Crystal	Space group	Case	Theory	Remark	Result	experiment
ThZnAsN	P4/nmm, No. 129	no spin	DFT-r2SCAN	-	E_f -1.32 eV/atom	-
KSrNb2O6	Fm-3m, No. 225	-	DFT-r2SCAN	-	K_0 195 GPa	-
MgSnAsP	Cc, No. 9	-	DFT-r2SCAN	-	shear elastic modulus 27 GPa; Young modulus 71 GPa	-
Al2SiTe	I-42d, No. 122	-	r²SCAN+rVV10, harmonic	-	frequency of the lowest-lying optic mode at the Brillouin-zone centre (r²SCAN, imaginary taken as negative) 79 cm^-1; frequency of the top phonon branch at Γ at the r2SCAN level, ignoring LO-TO splitting 474 cm^-1; r2SCAN frequency of the softest cell-doubling mode (imaginary shown as negative) 61 cm^-1; softest unstable phonon frequency calculated with the r2SCAN functional (negative, or 0 if there is none) 0 cm^-1; upper limit of the r2SCAN phonon spectrum 490 cm^-1; r²SCAN mean phonon frequency 234 cm^-1	-
(001)-oriented Gd11Al20SbO48 surface	F222, No. 22	-	DFT-r2SCAN	may be polar	surface energy per unit area 1.86 J/m2	-
La2BiCuS5	Pnma, No. 62	-	DFT-r2SCAN	-	atomic volume 22.9 Å3/atom	-
hexagonal MnAs	-	-	DFT-r2SCAN	-	atomic volume 17.4 Å3/atom	MnAs (Pnma): volume 16.73 Å³/atom (diffraction)
PrIrCl	P-3m1, No. 164	-	r²SCAN+rVV10	-	K_0 46 GPa	-
(310)-oriented Nb5S4 surface	I4/m, No. 87	-	r²SCAN+rVV10	-	surface energy per unit area 1.36 J/m2	-
Ca2RuO4	P2_1/c, No. 14	-	DFT-r2SCAN	-	D_calc 4.63 g/cm^3; energy above the lowest-energy combination of other phases 24 meV per atom; cohesion energy 5.50 eV/atom; DOS at E_F 0.26 per eV per atom	-
K2Ag2GeS4	Fddd, No. 70	-	G₀W₀@r²SCAN (with r²SCAN's spin-orbit coupling added)	-	theoretical direct QP gap (G₀W₀+SOC) 3.21 eV; theoretical ΔE_g (direct minus fundamental, SOC-corrected G0W0) 0.00 eV	-
TlSmS2	R-3m, No. 166	-	DFT-r2SCAN	-	DOS effective mass of electrons m_de 3.45 m0; DOS effective mass m_d* for holes 0.40 m0; smallest splitting between the lowest and next conduction bands near the conduction band minimum 0.10 eV; m*_e along the lightest axis 0.63 m0; electron effective mass in the heaviest direction 7.23 m0; energy separation between the CBM and the opposite-spin conduction band edge 0.00 eV	-
LaGe2	Cmcm, No. 63	-	DFT-r2SCAN	-	atomic volume 25.0 Å3/atom	-
YRhGa3Ge	I4mm	-	DFT-r2SCAN	-	E_f -0.66 eV/atom	-
NiPdSi2	Pmc21	(110) surface	RPA, on RPBE's structures	-	ΔE_ads of CO at the RPA level -0.54 eV	-
Ta4W2Mo3	P-3m1, No. 164	-	RPBE	-	RPBE-calculated adsorption energy E_ads for CO -1.796 eV	-
Ca23Hf4GeO32	Cm	-	r²SCAN0	-	atomic volume 14.4 Å3/atom	-
(131)-oriented C54 TiGe2 surface	-	-	DFT (LDA)	-	work function Φ 4.47 eV	-
(103)-oriented La4Ir surface	Pbcm, No. 57	-	DFT-PBEsol	-	work function Φ 2.86 eV	-
SnSb3	R-3m, No. 166	-	DFT-r2SCAN	-	magnetic moment per atom 0.00 μ_B/atom	-
(110)-oriented La3PbO surface	Pm-3m, No. 221	-	r²SCAN+rVV10	-	work function Φ 2.84 eV	-
Hf4CN3	R-3m, No. 166	-	DFT-r2SCAN	-	atomic volume 11.8 Å3/atom	-
RbAgIn	P21/m	-	DFT-r2SCAN	-	K_0 16 GPa	-
Ba2RhZn	P6_3/mmc, No. 194	-	vdW-DF-cx	-	E_f -0.30 eV/atom	-
SrGa2B2O7	Cmcm, No. 63	-	DFT-HSE06	-	theoretical lowest direct bandgap 6.12 eV; theoretical SOC-corrected band gap 5.97 eV; D_calc 4.25 g/cm^3; energy above the lowest-energy combination of other phases 2 meV per atom	-
barytocalcite BaCa(CO3)2	-	-	r²SCAN+rVV10	-	atomic volume 13.1 Å3/atom	volume 13.32 Å³/atom (diffraction)
CrBr3	C2/m, No. 12	-	r²SCAN+rVV10	-	shear elastic modulus 13 GPa; Young modulus 32 GPa	-
La2GdO3	P-3m1	(10-11) surface	r²SCAN+rVV10	-	work function Φ 2.60 eV	-
Hf7TiO16	P1, No. 1	neutral Hf vacancy (VHf)	DFT-r2SCAN	-	change in total supercell magnetisation on introducing a vacancy 0.00 μ_B	-
PbY2I2	R-3m, No. 166	-	r²SCAN+rVV10	-	D_calc 5.99 g/cm^3; energy above the lowest-energy combination of other phases -29 meV per atom; cohesion energy 4.20 eV/atom	-
Fe8PtGa7Te8O48	P312	-	DFT-HSE06	-	D_calc 6.33 g/cm^3; energy above the lowest-energy combination of other phases 77 meV per atom	-
TbNi2Sb2	P4/nmm	-	DFT-r2SCAN	-	atomic volume 19.2 Å3/atom	-